First-principles data

## Lu2Te4O11 [C2/c]
hybrid DFT (HSE06) results
calculated band gap: 4.61 eV

## ZnTiN2 [P3m1]
DFT (r2SCAN) results
calculated band gap: 1.35 eV

## Cu2MgGeSe4 [I-4]
hybrid DFT (HSE06) results
calculated band gap: 1.26 eV

## delafossite silver cobalt oxide [R-3m], spin-restricted
DFT (r2SCAN) results
calculated band gap: 1.07 eV

## Be16Si15CAs16P16 [P1]
r2SCANh results
calculated band gap: 1.76 eV

## Ga4GeAs2Se [I-42m]
DD-r2SCANH with spin-orbit coupling results
calculated band gap: 1.27 eV

## Sr3Ga2O6 [C2/m]
DFT (r2SCAN) results
calculated band gap: 3.75 eV

## beta-niobium oxynitride
DD-RSH-CAM with spin-orbit coupling results
calculated band gap: 2.82 eV
lab value: NbON (P21/c): band gap 2.1 eV (film)

## beta-lithium gallate
hybrid DFT (HSE06) results
calculated band gap: 5.12 eV
lab value: band gap 5.6 eV (powder, optical band gap)

## Lu2WO6 [P2/c]
hybrid DFT (HSE06) results
calculated band gap: 4.74 eV

## CdTi2O5 [Cmcm]
hybrid DFT (HSE06) results
calculated band gap: 4.28 eV

## ordered Cd0.5Zn0.5Se [P-4m2]
G0W0 with spin-orbit coupling results
calculated band gap: 2.00 eV
lab value: Cd0.5Zn0.5Se (alloy, F-43m): band gap 2.1 eV (experimental value quoted from Adachi's 2009 compilation)

## Ag8In8NTe15 [C2]
DFT (r2SCAN) results
calculated band gap: 0.00 eV

## gallium arsenide
DD-r2SCANH with spin-orbit coupling results
calculated band gap: 1.24 eV
lab value: band gap 1.4 eV (cubic, 298 K)

## Cu2BeSnS4 [I-42m]
DD-r2SCANH with spin-orbit coupling results
calculated band gap: 1.05 eV

## Bi16Sn15WO56 [P-1]
DFT (r2SCAN) results
calculated band gap: 0.34 eV